formula; symmetry; system; method; remark; result; experiment
PbGeSi2O8; P3; -; DFT-PBE; -; ΔE_f -1.89 eV/atom; -
C7Si5; C2; -; DFT-PBEsol; -; "electronic density of states near the Fermi level (within about 0.4 eV) 0.049 states/eV per atom; polycrystalline shear modulus in the Voigt-Reuss-Hill approximation 175.7 GPa; Hill Young's modulus E_H 417.1 GPa; Poisson's ratio from the Hill-averaged bulk and shear moduli 0.187; theoretical Vickers hardness (H_v, empirical model) 26.54 GPa; longitudinal wave velocity of the polycrystalline aggregate 11.93 km s⁻¹"; -
tetragonal RbCu4S3; P4/mmm, no. 123; -; DFT-PBE; -; ΔE_f -0.48 eV/atom; -
AuTlO2; R-3m; -; PW91; -; atomic volume 15.0 A^3/atom; -
rock salt hafnium mononitride; Fm-3m, no. 225; -; DFT-PBE; -; "electronic density of states near the Fermi level (within about 0.2 eV) 0.309 states/eV per atom; average Fermi velocity 10.67 10⁵ m/s; polycrystalline shear modulus in the Voigt-Reuss-Hill approximation 161.9 GPa; Hill Young's modulus E_H 404.8 GPa; stiffness matrix element C11 588.7 GPa; stiffness matrix element C12 110.6 GPa"; shear modulus = 141 GPa (isotropic average), Young's modulus = 498 GPa (rock salt, orientation average from single-crystal elastic constants), C11 = 679 GPa (295 K, neutron scattering), C12 = 119 GPa (rock salt)
Cd4Se2STe; Pmm2; -1.5% uniaxial strain along [100]; DFT (r2SCAN); -; "hole effective mass (harmonic mean over directions) 0.487 m0; energy relative to the unstrained structure 1.048 meV atom⁻¹; uniaxial stress (tension positive) -0.683 GPa"; -
rhombohedral BiSb (bismuth antimonide); R3m, no. 160; -; PET-OMAD-S (machine-learned potential); -; atomic volume 32.3 A^3/atom; -
rhombohedral GaBSb2; R3m, no. 160; in the unit cell of InBSb2; SCAN; doubtful; electronic density of states near the Fermi level (within about 0.2 eV) 0.068 states/eV per atom; -
monoclinic ordered Li2MgSi0.5Ge0.5O4; Pm, no. 6; -; MACE-MPA-0 (machine-learned potential); -; lowest Γ-point phonon frequency excluding acoustic modes (imaginary reported as negative) 128.0 1/cm; -
rhombohedral SnZnS2; R3m, no. 160; -; rev-vdW-DF2; -; calculated lowest direct band-gap energy E_dir 1.169 eV; -
CsCl-type MgAu; -; -; DFT-PBE; -; "mass density 10.17 g/cm3; mean NN distance 2.863 Å; lattice constant a 3.306 Å; average distance from the Au site to its 8 nearest neighbors 2.863 Å"; a = 3.259 Å (diffraction)
SnS2 (tin(IV) sulfide); -; ultrathin sheet, biaxial strain ε_∥ = +4.5%; DFT (r2SCAN); -; E_vac − E_CBM 5.37 eV; -